DFT (r2SCAN) run on ordered Sn0.1Si0.9 in I-4, tetragonal, neutral missing tin atom, 40-site supercell finished: average displacement of first-nearest-neighbor atoms away from the defect site = -0.167 Å, largest displacement of a host atom = 0.167 Å
hybrid DFT (HSE06) run on ordered In0.625Al0.375As in P222, orthorhombic finished: theoretical largest gap near E_F = 1.220 eV, theoretical HOMO-LUMO energy gap ΔE_HL = 1.220 eV
r2SCAN+SOC run on Ti2SnPtSe8 in C2/m, monoclinic, two-dimensional (2D) nanosheet, 2L finished: E_vac − E_CBM = 5.44 eV
hybrid DFT (HSE06) run on Al2PAs in P1, Si substituting for As (site 4 of 4), 1 in 8 (remark: doubtful) finished: total spin moment per cell = 0.000 Bohr magnetons, highest spin moment of any atom = 0.000 Bohr magnetons
DFT (PBEsol) run on ordered MgZr0.5Ti0.5N2 in P2/m, monoclinic, silicon substituting for nitrogen (next to 3 Mg, 1 Ti and 2 Zr), 1/16 substitution finished: substitution energy = 6.75 eV
r2SCAN+SOC run on Ti5Ge3 in P63/mcm, hexagonal, cadmium substituting for germanium, 1/12 substitution finished: mean density of states in a window of roughly ±0.4 eV centred on E_F = 0.690 states/eV per atom
HSEsol run on Mg2Au4AgAl in R-3m, rhombohedral, (11-20) surface plane, 11.4 Å thick layer finished: work function = 4.47 eV
hybrid DFT (HSE06) run on Bi2Te3, neutral Te vacancy (site 3 of 3) in a sheet, 30-atom cell, Bi-rich (remark: doubtful: it includes the strain energy of another functional's geometry) finished: formation energy E_f = 1.09 eV
hybrid DFT (HSE06) run on CsSnF2Br in Cm, monoclinic, (010) surface plane, 3.6 Å thick layer finished: theoretical lowest direct band-gap energy E_dir = 3.961 eV
optB88-vdW run on NbW2MoTe8 in P3m1 finished: mean density of states in a window of roughly ±0.4 eV centred on E_F = 0.328 states/eV per atom
DFT (r2SCAN) run on Cu2Au3Sn in P1, triclinic (remark: doubtful: the cells may differ in a second way, such as a distortion that only some of them made, so their differences needn't come from the stated change) finished: atomic volume = 16.7 Å³/atom
HSE06+D3 run on ordered MoSe1.5Te0.5 in C2/m, monoclinic, two-dimensional (2D) nanosheet, 1 layer thick finished: theoretical bandgap = 1.92 eV; vs expt.: MoSe1.5Te0.5 (alloy, P63/mmc): optical gap 1.42 eV (1 layer, photoluminescence peak)
DFT (PBEsol) run on TbNi2B2C in I4/mmm, tetragonal finished: net spin moment = 0.97 Bohr magnetons per atom
DFT (r2SCAN) run on lambda-MnO2, neutral missing manganese atom, 24-site supercell (remark: not the ground state) finished: theoretical largest gap near E_F = 0.688 eV, theoretical HOMO-LUMO energy gap ΔE_HL = 0.074 eV; vs expt.: undoped MnO2 (β): band gap 0.26 eV (thermal gap from intrinsic conduction, intrinsic conductivity vs temperature)
HISS run on KLiS in P4/nmm, tetragonal, (100) surface plane, 8.5 Å thick layer finished: theoretical lowest direct band-gap energy E_dir = 3.654 eV
DFT (LDA) run on Bi3InSe6 in Cmc21, Ga substituting for In, 1 in 4 finished: theoretical largest gap near E_F = 0.727 eV, theoretical HOMO-LUMO energy gap ΔE_HL = 0.727 eV; vs expt.: Bi1.5In0.5Se3 (alloy, R-3m): band gap 0.6 eV (film, optical)
LDA (VWN) run on Y2Zr2N3 in C2/m, monoclinic finished: mean density of states in a window of roughly ±0.2 eV centred on E_F = 0.368 states/eV per atom
GAM run on SrScCuTe3 in Cmcm, orthorhombic finished: hole effective mass (harmonic mean over directions) = 0.279 m_e
DFT (r2SCAN) run on BeCdSnSiP4 in I-4 finished: theoretical bandgap = 1.09 eV
DFT (r2SCAN) run on Pd5SnSe in P4/mmm, neutral Se vacancy, 28-atom cell finished: mean density of states in a window of roughly ±0.4 eV centred on E_F = 0.431 states/eV per atom
DFT (PBEsol) run on Pt2CuGa in I4/mmm, tetragonal, (100) surface plane, 4.0 Å thick layer finished: theoretical bandgap = 0.00 eV
DFT (r2SCAN) run on Ca2IrRh3 in R-3m, rhombohedral, neutral missing iridium atom, 24-site supercell finished: average displacement of first-nearest-neighbor atoms away from the defect site = 0.046 Å, largest displacement of a host atom = 0.087 Å
DFT (r2SCAN) run on Sr2Pt2SbAs3 in Amm2 finished: E_f = -0.90 eV atom⁻¹
r2SCAN+rVV10 run on ScInO3 in R3, neutral O vacancy (site 2 of 2), 40-atom cell, from the pure elements finished: formation energy E_f = 4.34 eV
DFT (r2SCAN) run on Sr4Ir2Cd3In in Cm, monoclinic finished: density = 6.898 g/cm³, mean nearest-neighbour distance = 2.924 Å, cell parameter a = 11.65 Å, b lattice parameter = 4.429 Å, c = 12.02 Å, lattice parameter β (conventional cell) = 112.9 degrees
hybrid DFT (HSE06) run on Ba2PtAl2 in R-3m, (11-20) surface, 8.6 Å film finished: theoretical bandgap = 0.00 eV
DFT (r2SCAN) run on SrGa6 in P4/mmm, tetragonal, neutral strontium interstitial, 28-site supercell finished: largest displacement of a host atom = 0.266 Å
DFT (r2SCAN) run on ordered Sn0.125Ge0.75Si0.125 in Amm2, orthorhombic, neutral missing germanium atom (site 1 of 4), 32-site supercell finished: average displacement of first-nearest-neighbor atoms away from the defect site = -0.333 Å, largest displacement of a host atom = 0.856 Å
DFT (PBEsol) run on HfRh6Ga in P4/mmm, tetragonal, neutral missing rhodium atom (site 1 of 2), 32-atom cell, μ_i = μ_i(pure element) finished: formation energy E_f = 2.11 eV
DFT (PBEsol) run on VPd in P4/mmm, (110) surface, 9.4 Å film finished: surface energy per unit area = 2.55 J/m²
PET-MAD-S 1.6 (machine-learned potential) run on Mg4AlSn in P4/mmm, tetragonal, (101) surface plane, 11.6 Å thick layer finished: surface energy per unit area = 0.60 J/m²
hybrid DFT (HSE06) run on BeZn4S5 in I-4m2, (100) surface, 7.4 Å film (remark: doubtful: it includes the strain energy of another functional's geometry) finished: surface energy per unit area = 0.47 J/m²